DFT results

When LiGaO₂ (Pnma) is calculated with r2SCAN+U, the volume per atom is 10 Å³/atom. Experiment gives LiGaO2 (Pna21) a volume of 10.75 Å³/atom (diffraction).

When MoSi2 (Cccm) is calculated with r2SCAN (remark: without scattering by electrons), the BTE-calculated LTC along the a axis at 300 K using r2SCAN is 27.07 W/mK, the κph(300 K) parallel to b from the Peierls–Boltzmann equation at the r²SCAN level is 23.83 W/mK, the phonon thermal conductivity along the c axis at 300 K from r2SCAN Boltzmann transport calculations is 19.60 W/mK, the isotopically pure average lattice thermal conductivity at 300 K (r2SCAN, BTE) is 27.22 W/mK and the highest principal lattice thermal conductivity (LTC) at 300 K from an r2SCAN phonon BTE calculation is 27.07 W/mK. In the lab, MoSi2 (C11b, I4/mmm) shows a thermal conductivity of 58.9 W/(m K). In the lab, MoSi2 (tetragonal, I4/mmm) shows a thermal conductivity of 49 W/(m K).

We ran Boltzmann equation in r2SCAN on Al6WO12 (R-3) (temperature: 300) and found that its average lattice thermal conductivity at 300 K (r2SCAN) is 6.6 W/mK, its worst-direction phonon thermal conductivity kph at 300 K (Boltzmann transport, r2SCAN) is 6.17 W/mK, its r2SCAN Boltzmann-transport lattice thermal conductivity anisotropy (highest/lowest direction) at 300 K is 1.19, its ⟨Γ/ω⟩ (phonon BTE, r2SCAN, 300 K) is 2.28 % and its wave-like tunneling fraction of the lattice thermal conductivity at 300 K from the Boltzmann transport equation with r2SCAN is 15.74 %.

When NbO(AsO₄) (P2₁2₁2₁) is calculated with r2SCAN, the mass per unit volume is 3.86 g/cc and the cohesive energy (E_coh) is 5.47 eV atom⁻¹.